First-principles data

## scandium bromide (R-3), free-standing 2D crystal, 2L
rVV10 results
electron affinity: 4.40 eV

## Ti3C2Si (P63/mmc), Nb substituting for Si, 1 in 8
DFT-r2SCAN results
substitution energy: 2.03 eV

## MgGaSnN3 (Cc), neutral vacant N site (next to 2 Ga, 1 Mg and 1 Sn), 36-atom host supercell, chemical potentials taken from the elemental phases
r2SCAN+D3(BJ)-ATM+SOC results
remark: doubtful: it includes the strain energy of another functional's geometry
defect formation energy: 3.23 eV

## Mo4Cr2S4AsSe7 (Pm), closely spaced impurity pair
GAM results
remark: doubtful: the moment doesn't fit the electron count, so bands are partly filled on this k-mesh
net spin moment of the cell: 8.625 μB
largest spin moment on one atom: 2.760 μB

## Zr2O (P-3m1)
DFT-HSE06 results
density of states within about 0.4 eV of the Fermi level: 0.240 states/eV per atom

## Ti4Co4Cu4Ga2AlIn (I-42m)
PET-OMat-S (machine-learned potential) results
transverse speed of sound in a polycrystal: 2.397 km/s
elastic Debye temperature: 338.9 K

## strontium metatantalate (P-31m)
DFT (LDA) results
volume: 13.8 Å³ per atom
observed: SrTa2O6 (Pnma): volume 13.12 Å³/atom (diffraction)

## MnCo2Ge (Fm-3m)
DFT-r2SCAN results
density of states within about 0.4 eV of the Fermi level: 0.350 states/eV per atom
spin polarisation near the Fermi level: 65.13 %
largest spin moment on one atom: 3.227 μB
observed: ordered moment 3.61 μB (for Mn, spin moment, neutron scattering)

## BaIrRhB2 (I-4m2), (100) slab, 5.8 Å thin film
HSE12s results
density of states within about 0.2 eV of the Fermi level: 0.377 states/eV per atom

## Zr5NbC6 (C2/m)
DFT-HSE06 results
remark: doubtful: it includes the strain energy of another functional's geometry
energy of formation: -0.98 eV per atom

## Mg4AuCu (I422), neutral Mg-on-Cu antisite, 48-atom host supercell, chemical potentials taken from the elemental phases
PET-MAD-S 1.6 (machine-learned potential) results
defect formation energy: 0.54 eV

## lanthanum vanadate (I4_1/a)
WC results
remark: doubtful: it includes the strain energy of another functional's geometry
energy of formation: -3.14 eV per atom